With r²SCAN+D3(BJ), we obtain for rhombohedral zirconium selenide (ZrSe₂) (space group R3̄m) a lattice constant a of 3.789 Å, a lattice constant c of 18.98 Å, a density of 5.260 g/cm³, a mean distance to the nearest neighbour of 2.690 Å and a shortest distance from Zr to another atom of 2.690 Å. In experiments on ZrSe2 (P-3m1), the density is 5.47 g/cm³.

With r2SCAN, we obtain for orthorhombic Fe₃Ga intermetallic (space group Immm) (+1% uniaxial strain along [010]) a lattice constant a of 3.042 Å, a lattice constant b of 4.066 Å, a lattice constant c of 7.945 Å, a density of 8.018 g/cm³, a mean distance to the nearest neighbour of 2.474 Å and a shortest distance from Fe to its first shell of neighbours of 2.452 Å.

Calculations on K2PdS2 (space group Cmc21) with r2SCAN yield a lattice constant a of 3.625 Å, a lattice constant b of 11.57 Å, a lattice constant c of 11.88 Å, a density of 3.317 g/cm³, a mean distance to the nearest neighbour of 2.701 Å and a mean distance from Pd to its 4 nearest neighbours of 2.383 Å.

Calculations on tetragonal Bi₃S₃O₂ (space group I4/mmm) (+1.6% biaxial strain in the (001) plane) with r²SCAN+D3(BJ) yield a lattice constant a of 3.996 Å, a lattice constant c of 41.94 Å, a density of 7.490 g/cm³, a mean distance to the nearest neighbour of 2.413 Å, a shortest distance from Bi to its first shell of neighbours of 2.350 Å and a longest distance from Bi to its first shell of neighbours of 2.843 Å. In experiments on unstrained Bi3S3O2 (I4/mmm), a = 3.967, c = 41.285 Å (diffraction).